DFT results

According to DFT (r2SCAN), Ti4SnN2 (Cmcm, #63) has a V/N of 13.3 Å^3/atom.
At the SCAN0 level, C18H10Br2N2O4 (P21/c, #14) shows a calculated bandgap energy of 0.52 eV.
According to DFT (LDA), Ga6As3P2Sb (Cm, #8) has a median energy of optical transitions of 2.895 eV.
According to HSE06+D3, carbon dioxide phase III has a calculated bandgap energy of 8.33 eV.
At the DFT (r2SCAN) level, CaCoNiSi2 (I-4m2) (on the lattice of CaCoNiGe2) shows a N(E) within ~0.2 eV of EF of 0.423 states/eV per atom, an electron spin polarization in an energy window around EF of 18.47 %, a largest single-site spin moment (m_max) of 1.011 μB and an orbital moment of the most magnetic element of 0.035 μB.
At the DFT (r2SCAN) level, wurtz-stannite MgCu2SiSe4 (biaxially strained by +1.5% in the (010) plane) shows a calculated bandgap energy of 1.26 eV.
According to DFT-PBEsol, NbMo7 (P4/mmm) (at 10 GPa) has a calculated bandgap energy of 0.00 eV.
According to DFT (r2SCAN), SrMg2Ag2 (I4/mmm, #139) has a N(E) within ~0.2 eV of EF of 0.510 states/eV per atom.
According to EAM (force field), Mg3WPt12 (P4/mmm, #123) has a minimum optical phonon frequency ω_min at the Γ point (imaginary modes negative) of 32.52 1/cm.
At the rev-vdW-DF2 level, SnGeO2 (Pc) (-0.5% biaxial strain in the (010) plane) shows a threshold energy for strong absorption (10 per micrometer) of 2.904 eV, an optical reflectivity at a wavelength of 589 nm of 23.61 %, a refractive index n (λ = 589 nm) of 2.890, a k (589 nm) of 0.003, a refractive index n (λ = 193 nm) of 1.559 and a k (193 nm) of 1.268.
According to DFT-PBEsol, Hf2GeSiO8 (P-4m2, #115) (biaxially strained by +1% in the (001) plane) has a V/N of 11.9 Å^3/atom.
At the PET-MAD-S 1.6 (machine-learned potential) level, Li2Pb2Se3 (C2/m, #12) (remark: without LO-TO splitting) shows a highest-frequency Γ mode without LO–TO splitting of 361 1/cm.
According to rMS-RPBEl, Y2BiC2 (I4/mmm) (on the lattice of Y2BiO2) has a N(E) within ~0.2 eV of EF of 0.715 states/eV per atom.
According to MACE-MPA-0 (machine-learned potential), NbCrPt6 (P4/mmm, #123) has a bulk modulus of 242 GPa.
At the DFT (r2SCAN) level, Al2CO (R-3m) shows a formation energy of -1.49 eV atom⁻¹.
At the DFT (r2SCAN) level, MgCdZn2S4 (I-4m2, #119) shows a density of 4.633 g/cc, a nearest-neighbor distance averaged over all atoms of 2.511 Å, a lattice constant a of 5.245 Å, a lattice parameter c of 10.31 Å and an average distance from the S site to its 6 nearest neighbors of 2.609 Å.
At the MACE-MPA-0 (machine-learned potential) level, Pb3SrTa2O9 (P-3m1) shows a V/N of 16.3 Å^3/atom.
According to optB86b-vdW+SOC, CoTiCl6 (R-3, #148) has a largest single-site spin moment (m_max) of 2.454 μB and a magnitude of the largest atomic orbital magnetic moment of 0.165 μB.
At the DFT (r2SCAN) level, Cu5Zn4In (P4/mmm) (+1.6% uniaxial strain along [110]) shows a V/N of 13.3 Å^3/atom.
At the MS-PBEl level, dihafnium nitride (Hf2N) (I41/amd, #141) shows a V/N of 15.4 Å^3/atom.
According to r2SCAN+D3(BJ), CH7N7O4 (Pc, #7) (biaxially strained by +3.6% in the (001) plane) (remark: doubtful) has a hole effective mass (harmonic mean over directions) of 5.173 m0.
According to MACE-MPA-0 (machine-learned potential), Y3Co7Pt2 (R-3m, #166) has a V/N of 15.6 Å^3/atom.
Experimentally, C10H6N2O4 (P-1) at ambient pressure has a volume of 10.78 Å³/atom (diffraction). According to r2SCAN+D4, C10H6N2O4 (P-1, #2) (at a pressure of 4.5 GPa) has a V/N of 8.3 Å^3/atom.
According to DFT (r2SCAN), sodium aluminum tungstate (NaAlW2O8) (P-3m1, #164) (remark: doubtful) has a hole effective mass (harmonic mean over directions) of 2.310 m0.